First-principles data

Q: What does PBE+D3(BJ) give for Mo₂Se₃Te (space group #156) (biaxial ε_∥ = -1.5%, (0001) plane) (remark: doubtful)?
A: The mean electronic relative permittivity is 15.68 and the long-wavelength refractive index (mean over directions) is 3.960.

Task: estimate the DFT (r2SCAN) result for Ca₂FeNbO₆ (space group #123).
Answer: density of states within about 0.2 eV of the Fermi level 0.185 states/eV per atom, spin polarisation near the Fermi level -18.07 % and largest spin moment on one atom 3.788 μB

Q: What does DFT-PBEsol give for ZrTiSi₂ (space group #47) (at 12 GPa)?
A: The volume is 15 Å³/atom.

Q: What does PET-MAD-S 1.6 (machine-learned potential) give for GaAlAsSb (space group R3m)?
A: The volume is 26 Å³/atom.

Task: estimate the DFT-PBE result for Hf₂Zr₃O₁₀ (space group #166) (at 10 GPa).
Answer: computed band gap 3.5 eV

Q: What does HSE03 give for Sc2InN3 (space group I4/mmm) (-0.5% biaxial strain in the (001) plane)?
A: The computed band gap is 1.4 eV.

Measurements on unstrained GeSb2Te4 (R-3m) find a = 4.25, c = 41 Å (selected-area electron diffraction). Measurements on unstrained GeSb2Te4 (stable, layered, R-3m) find a density of 6.467 g/cm³ (calculated from lattice parameters).
Q: What does DFT-PBEsol give for GST124 (GeSb₂Te₄) (space group #166) (-0.75% uniaxial deformation along [11̄00])?
A: The lattice constant c is 38.91 Å, the density is 6.804 g/cm³, the mean distance to the nearest neighbour is 2.971 Å, the shortest distance from Te to its first shell of neighbours is 2.930 Å, the longest distance from Te to its first shell of neighbours is 3.244 Å and the mean transverse strain is 0.278 %.

Q: What does DFT-PBEsol give for TaSbO₅ (space group #6)?
A: The formation energy is -1.9 eV/atom.